How well do first-principles methods describe InP3 (R-3m)?

Lattice constant c
- lab: 9.885 Å (X-ray diffraction)
- calculated, DFT-PBE: 10.18 Å
- calculated, DFT-PBEsol: 9.818 Å
- calculated, DFT-r2SCAN: 10.11 Å

Volume
- lab: 19.79 Å³/atom (diffraction)
- calculated, WC: 19.85 Å³/atom
- calculated, PET-OMat-S (machine-learned potential): 20.58 Å³/atom
- calculated, DFT-PBEsol: 19.57 Å³/atom
- calculated, r2SCAN+rVV10: 20.04 Å³/atom
- calculated, PET-MAD-S 1.6 (machine-learned potential): 20.38 Å³/atom
- calculated, PBE+rVV10L: 20.27 Å³/atom
- calculated, DFT-r2SCAN: 20.39 Å³/atom
- calculated, DFT-PBE: 20.77 Å³/atom

Lattice constant a
- lab: 7.449 Å (X-ray diffraction)
- calculated, DFT-PBE: 7.521 Å
- calculated, DFT-r2SCAN: 7.478 Å
- calculated, DFT-PBEsol: 7.432 Å